Crystal; Space group; Case; Functional; Remark; Result; observed
TiO2; P4_2/nmc; -; GGA-PBEsol; -; "lattice constant a 3.366 Å; lattice constant c 5.120 Å; density 4.572 g/cm³; mean distance to the nearest neighbour 1.891 Å; shortest distance from Ti to its first shell of neighbours 1.891 Å; longest distance from Ti to its first shell of neighbours 1.891 Å"; TiO2 (rutile, P42/mnm): density 4.2 g/cm³ (specific gravity)
Mg2CdPI2Cl; P4/mmm; -; GGA-PBE; -; "lattice constant a 5.681 Å; lattice constant c 5.850 Å; density 4.233 g/cm³; mean distance to the nearest neighbour 2.840 Å; shortest distance from Cl to its first shell of neighbours 2.840 Å; longest distance from Cl to its first shell of neighbours 2.840 Å"; -
SbSeI; Pnma; (100) biaxial strain, ε = +2.4%; PBE+D3(BJ); -; "lattice constant a 8.466 Å; lattice constant b 4.206 Å; lattice constant c 10.65 Å; density 5.738 g/cm³; mean distance to the nearest neighbour 2.821 Å; shortest distance from Sb to its first shell of neighbours 2.649 Å"; "SbSeI (Pnma): a = 8.708, b = 4.131, c = 10.422 Å (on the paper's own axes); unstrained SbSeI (Pnma): density 5.88 g/cm³ (298 K, X-ray)"
MnPt; P4/mmm; (001) biaxial strain, ε = +2%; GGA-PBEsol; doubtful: the run may have ended in a false, metastable or unconverged electronic or spin state; "lattice constant a 2.798 Å; lattice constant c 3.612 Å; density 14.68 g/cm³; mean distance to the nearest neighbour 2.679 Å; shortest distance from Mn to its first shell of neighbours 2.679 Å; longest distance from Mn to its first shell of neighbours 2.798 Å"; unstrained MnPt (L1_0, P4/mmm): a = 2.83, c = 3.665 Å (primitive tetragonal cell)
HfCoNiSi2; I-4m2; -; GGA-PBEsol; -; "lattice constant a 3.696 Å; lattice constant c 9.655 Å; density 8.869 g/cm³; mean distance to the nearest neighbour 2.362 Å; shortest distance from Si to its first shell of neighbours 2.239 Å; longest distance from Si to its first shell of neighbours 2.300 Å"; -
NaLiNb2O6; R3; -; GGA-PBEsol; -; "lattice constant a 5.336 Å; lattice constant c 13.80 Å; density 4.565 g/cm³; mean distance to the nearest neighbour 1.957 Å; shortest distance from Nb to its first shell of neighbours 1.884 Å; longest distance from Nb to its first shell of neighbours 2.109 Å"; -
CoNiGe2; Pmn2_1; -; GGA-PBEsol; -; "lattice constant a 3.336 Å; lattice constant b 5.274 Å; lattice constant c 5.861 Å; density 8.467 g/cm³; mean distance to the nearest neighbour 2.312 Å"; -
high quartz (SiO2); -; (11-20) biaxial strain, ε = +2%; DFT-LDA; -; "lattice constant a 5.091 Å; lattice constant c 5.640 Å; density 2.415 g/cm³; mean distance to the nearest neighbour 1.611 Å; shortest distance from Si to its first shell of neighbours 1.608 Å; longest distance from Si to its first shell of neighbours 1.615 Å"; "unstrained SiO2 (high quartz, P6222): a = 4.999, c = 5.457 Å; unstrained SiO2 (β-quartz, P6222): density 2.533 g/cm³"